DFT results

* CrCoNi2 [P4/mmm]: DFT (LDA) (remark: doubtful) magnetic moment 0.30 μB/atom
* BiRh$_{2}$Zr$_{2}$Sb [No. 115]: PET-OMat-S (machine-learned potential) volume 21.7 Å³/atom
* TiHfGe$_{4}$ [No. 38], +1.2% (001) biaxial strain: DFT-r2SCAN (remark: without LO-TO splitting) highest zone-center phonon 246 cm-1
* GaNb [No. 65]: WC density of states within about 0.2 eV of the Fermi level 0.452 states/eV per atom, mean Fermi velocity 5.355 10⁵ m/s, Drude plasma energy (mean over directions) 5.569 eV, resistivity times mean free path, ρλ (mean over directions) 10.79 10⁻¹⁶ Ω m²
* Ca$_{2}$SrF$_{6}$ [No. 162], +1.6% (0001) biaxial strain, out-of-plane dimension fixed: DFT-HSE06 computed band gap 8.61 eV
* Nb$_{2}$Ba$_{2}$O$_{7}$ [No. 12], ε_[010] = +3%, uniaxial: GW (G0W0@PBEsol) computed smallest direct gap 5.761 eV
* Pb$_{2}$Ge$_{2}$STe$_{3}$ [No. 160]: DFT (LDA) (remark: doubtful: it includes the strain energy of another functional's geometry) formation energy -0.22 eV/atom
* GaLuTe$_{3}$ [No. 36]: PET-OMat-S+D3(BJ) (machine-learned potential) (remark: without LO-TO splitting) highest zone-center phonon 216 cm-1
* InHfTi$_{2}$ [No. 65]: optB86b-vdW density of states within about 0.4 eV of the Fermi level 1.241 states/eV per atom
* GaAl$_{4}$InN$_{6}$ [No. 8]: DFT-r2SCAN hole mass (harmonic mean over directions) 0.686 m_e, highest zone-centre vibration of the computed cell 767.1 cm⁻¹, energy of mixing from InGa5N6 and InAl5N6 in the P31m structure -4.711 meV/atom
* PtYAs [No. 187]: DFT-PBEsol volume 19.7 Å³/atom
* Cu$_{7}$Pd [No. 225]: MACE-MPA-0 (machine-learned potential) lowest optical phonon at the zone centre (negative if imaginary) 92.30 cm⁻¹
* Hf4SnPbAs6 [I-42m]: DFT-PBEsol lowest optical phonon at the zone centre (negative if imaginary) 51.02 cm⁻¹
* Ga3AlP2Sb2 [Cmm2], +4.5% uniaxial strain along [001], other dimensions held: DFT-r2SCAN lowest optical phonon at the zone centre (negative if imaginary) 74.63 cm⁻¹
* TlLaSTe [No. 160]: DFT-HSE06 lattice constant a 4.461 Å, lattice constant c 23.65 Å, density 6.146 g/cm³, mean distance to the nearest neighbour 3.084 Å, mean distance from Te to its 6 nearest neighbours 3.298 Å
* HfO2 [Pca21]: DFT-PBEsol volume 11.0 Å³/atom [measured: HfO2 (P21/c): volume 11.53 Å³/atom (diffraction)]
* Pb$_{5}$CdSe$_{6}$ [No. 12]: DFT-PBEsol transverse speed of sound in a polycrystal 1.770 km/s, elastic Debye temperature 195.2 K
* orthorhombic PbCsBr$_{3}$, ε_[100] = -2.4%, uniaxial: DFT (LDA) volume 34.0 Å³/atom [measured: unstrained PbCsBr3 (Pnma): volume 39.83 Å³/atom (diffraction)]
* CuNaC$_{2}$ [No. 123], ε_[100] = +0.5%, uniaxial: DFT-r2SCAN lowest optical phonon at the zone centre (negative if imaginary) 98.47 cm⁻¹
* Li$_{4}$MgP$_{2}$ [No. 136]: DFT-HSE06 computed band gap 0.69 eV
* NaGeO$_{6}$I [No. 149]: AM05 volume 13.0 Å³/atom
* SnMo$_{4}$PN$_{2}$ [No. 187]: MACE-MPA-0 (machine-learned potential) (remark: doubtful: it relaxed to a cell whose proportions differ from the given one's by over 8%; without LO-TO splitting) highest zone-center phonon 400 cm-1
* Sc$_{4}$Se$_{3}$S [No. 221]: DFT-HSE06 (remark: doubtful: the k-mesh, or the interpolation on it, may be too coarse) density of states within about 0.2 eV of the Fermi level 0.598 states/eV per atom
* ZrZnN$_{2}$ [No. 122]: DD-r2SCANH computed smallest direct gap 3.775 eV